Computed values

Formula; Symmetry; Case; Method; Remark; net magnetic moment μ [μB/atom]; lab value
BaMnGe; P4/nmm; -2.4% biaxial strain in the (001) plane; PBE; -; 0.00; -
WMo2VS8; P3m1; -; PBE+D3(BJ); -; 0.06; -
MnNBr; P-6m2; -; LDA+U; not the ground state; 1.33; -
ordered MnS0.5Se0.5; P3m1; -; HSE06; not the ground state; 2.50; -
Fe4CoPtNi4; Pm; +1.5% biaxial strain in the (001) plane; PBE; -; 1.55; -
AuMn2NiO4; Pmmm; -; LDA (VWN); -; 1.11; -
InMnO3; P6_3/mmc; -1.6% biaxial strain in the (0001) plane; PBE+U; not the ground state; 0.80; -
Ni3Cu; Cmmm; -; LDA; -; 0.29; -
CaAgFeF6; P-31c; -; r2SCAN; -; 0.56; -
MnFePd6; Fm-3m; -; PW91; -; 1.12; -
FeSbO4; F222; +0.8% biaxial strain in the (100) plane; LDA+U; -; 0.00; -
hexagonal FeTe; -; -; PBE; -; 0.99; -
Mn2Pt2SnSb; R3m; -; SCAN; -; 1.34; -
TiAu; Pm-3m; on the lattice of TiFe; PBE; -; 0.00; -
TaCo; P-6m2; -; PBE; -; 0.39; -
VSn2S6; -; sheet; LDA; -; 0.09; -
CaTi2Mn2O9; Pmmn; -; PBE+U; -; 0.43; -
Ru2Rh3Co3; P3m1; +2% biaxial strain in the (0001) plane; PBEsol; -; 0.78; -
Fe2PtNi9; P4/mmm; -; RPBE; -; 1.00; -
CuCo2Ni; P3m1; on the lattice of IrCo2Ni; PBEsol; -; 1.01; -
TiCo6Si6; P6/mmm; -; PBE; -; 0.00; -
siderite (FeCO3); -; spins alternating (10-10) planes; rVV10; -; 0.00; -
Ba2MnAs2O9; P2_1/m; -; PBE+U; -; 0.21; -
ScBi2FeO6; C2/m; on the lattice of RuBi2FeO6; vdW-DF-cx; -; 0.23; -
MnFe2O4; F-43m; on the lattice of MnAl2O4; HSE06; -; 0.29; unstrained MnFe2O4 (Fd-3m): saturation moment per atom 0.714 μB (extrapolated to 0 K)
L21 FeCo2In; -; +2% uniaxial strain along [111]; PBEsol; -; 1.27; -
VSeTe; P-6m2; on the lattice of MoSeTe; PBE+D3(BJ); -; 0.31; -
CoAgAl2; P4/mmm; +2% uniaxial strain along [001]; PBEsol; -; 0.12; -
TiTaNi4; F-43m; -; rSCAN; -; 0.29; -
Fe2HgN2O8; Fddd; -; r2SCAN; -; 0.00; -
cubic perovskite SrCoO3; -; -3% biaxial strain in the (001) plane; rSCAN; -; 0.53; unstrained SrCoO3 (cubic perovskite, Pm-3m): saturation moment per atom 0.5 μB
CaCr2O4; Fd-3m; spins ferromagnetic; r2SCAN; -; 0.86; -